Formula; Space group; Case; Theory; Remark; Result; lab value
ordered PtNiGe0.75Si1.25; Pm; +2.4% strain applied along the [010] axis; PBEsol; -; "maximum distance from Ni to its first-shell neighbors 2.863 Å; mean ε_trans -0.938 %"; -
H4Li2Pd; I4/mmm; ε_biax = +3% in the (001) plane, all other strains zero; PBE; -; "ΔE vs. the undeformed cell 3.944 meV atom⁻¹; avg. in-plane stress (+ = tension) 2.404 GPa"; -
AgCoCu3; I4mm; -; PET-OMat-S (machine-learned potential); -; "G_VRH 44.66 GPa; E_Hill 120.7 GPa; C11 212.4 GPa; C12 81.91 GPa; C13 118.9 GPa; C33 152.9 GPa"; -
Bi2GeS7Sb2; P3m1; -; rVV10; -; "volumetric mass density 5.272 g/cm³; avg. NN distance rNN 2.764 Å; a-axis length 4.008 Å; c-axis length 21.70 Å; average S-site bond length (first coordination sphere) 2.844 Å"; -
C2Ge2NbSi3; P3m1; -; r2SCAN; -; volume per atom 16 Å3/atom; -
Al2BP3; P3m1; -; r2SCAN; -; volume per atom 18 Å3/atom; -
orthorhombic tridymite (silica); C2221; ε_biax = +2% in the (001) plane, all other strains zero; PBE; doubtful; hole effective mass (harmonic mean over directions) 2.670 mₑ; -
ordered In0.5Ga0.5S; P-6m2; +1.5% strain applied along the [0001] axis; PBE+D3; -; "ΔE vs. the undeformed cell 0.664 meV atom⁻¹; uniaxial tensile stress (negative in compression) 0.540 GPa"; -
AsIn3P2; P3m1; -0.5% isotropic strain within the (0001) plane; GFN1-xTB (tight binding); -; "ΔE vs. the undeformed cell 0.436 meV atom⁻¹; avg. in-plane stress (+ = tension) -0.534 GPa"; -
Ir3Ag2Cu; P3m1; on the lattice of Co3Ag2Cu; PBE; -; density of states within about 0.4 eV of the Fermi energy 0.793 states/eV per atom; -
silicon; C2/m; +2.4% strain applied along the [100] axis; PBEsol; without LO-TO splitting; highest phonon wavenumber at q = 0 (without LO–TO splitting) 528 cm^-1; unstrained Si (Fd-3m): highest zone-centre phonon 520 cm⁻¹ (Raman scattering)
Bi3S3SbTe3; R3m; +2% strain applied along the [1-100] axis; SevenNet-0+D3(BJ) (machine-learned potential); -; volume per atom 29 Å3/atom; -
TiWS3Se; P3m1; -; PET-OMat-S (machine-learned potential); doubtful: it includes the strain energy of another functional's geometry; formation energy per atom -0.9 eV per atom; -
Pt4CoAl3; P3m1; -; PET-OMat-S (machine-learned potential); -; lowest zone-center optical phonon frequency (negative if imaginary) 37.24 cm^-1; -
K5NaSe3; P-62m; keeping the Rb5NaSe3 lattice; SCAN; -; calculated band-gap energy 1.4 eV; -
cubic barium zirconate; -; initial space group Amm2; LDA; doubtful: it includes the strain energy of another functional's geometry; energy difference ΔE with respect to the Pm-3m phase 0.02 meV atom⁻¹; -
platinum silicide; Pm-3m; -; revPBE; doubtful: it includes the strain energy of another functional's geometry; energy difference ΔE with respect to the Pnma phase 451.4 meV atom⁻¹; -
SrSnCO; P3m1; -; WC; -; calculated band-gap energy 0.4 eV; -
MoN2Ti; P-6m2; -; PET-MAD-S 1.6 (machine-learned potential); -; formation energy per atom -1.1 eV per atom; -
B2 CoFe; Pm-3m; -; PBEsol; doubtful; C44 143.3 GPa; -
NiPdSi4Ti2; Pm; +1.2% strain applied along the [001] axis; PBEsol; -; "a-axis length 4.706 Å; b-axis length 3.700 Å; c-axis length 6.385 Å; volumetric mass density 5.579 g/cm³; avg. NN distance rNN 2.405 Å; min. Si–1NN distance 2.371 Å"; -
wurtzite indium phosphide; P63mc; -; PET-OMat-S (machine-learned potential); without LO-TO splitting; highest phonon wavenumber at q = 0 (without LO–TO splitting) 313 cm^-1; InP (zincblende, F-43m): highest zone-centre phonon 308.2 cm⁻¹ (4.2 K, quoted from earlier work)
scandium aluminate; R3; -; LDA; doubtful: the k-points may have missed a band edge, or a crossing of bands; electron effective mass 3.56 mₑ; -
ordered In0.5Ga0.5Se0.5Te0.5; Fmmm; +2.4% strain applied along the [100] axis; SevenNet-0 (machine-learned potential); -; "ΔE vs. the undeformed cell 2.476 meV atom⁻¹; uniaxial tensile stress (negative in compression) 1.130 GPa"; -